First-principles data

| Compound | Symmetry | Theory | Result | measured |
|---|---|---|---|---|
| Li2In2GeSe6 | Cc | vdW-DF-cx | a-axis lattice constant 12.698 Å; b lattice parameter 7.438 Å; unit-cell edge length c 12.678 Å; lattice parameter β 110.22 deg | a = 12.723, b = 7.453, c = 12.67 Å (single crystal, 296 K, single-crystal diffraction, on the paper's own axes) |
| thorium oxide sulfide | P4/nmm | PBE0 | a-axis lattice constant 3.958 Å; unit-cell edge length c 6.753 Å | a = 3.958, c = 6.747 Å (100 K, diffraction) |
| dipotassium peroxide | Cmce | r2SCANh | a-axis lattice constant 6.670 Å; b lattice parameter 6.950 Å; unit-cell edge length c 6.444 Å | a = 6.736, b = 7.001, c = 6.479 Å (diffraction, on the paper's own axes) |
| delta-NbNi3 | - | r2SCANh | a-axis lattice constant 4.203 Å; b lattice parameter 5.038 Å; unit-cell edge length c 4.498 Å | a = 4.26, b = 5.116, c = 4.565 Å (diffraction, on the paper's own axes) |
| CsCl-type TiRu | - | RPBE | a-axis lattice constant 3.101 Å | a = 3.07 Å (diffraction) |
| cubic Laves phase YIr2 | - | B3LYP | a-axis lattice constant 7.617 Å | a = 7.5 Å (diffraction) |
| hexagonal close-packed rhenium | - | r2SCAN | a-axis lattice constant 2.758 Å; unit-cell edge length c 4.462 Å | a = 2.762, c = 4.457 Å (hexagonal, 298 K) |
| stolzite (lead(II) tungstate) | - | r2SCAN+D4 | a-axis lattice constant 5.483 Å; unit-cell edge length c 12.008 Å | a = 5.462, c = 12.048 Å (PbWO4-I, scheelite type) |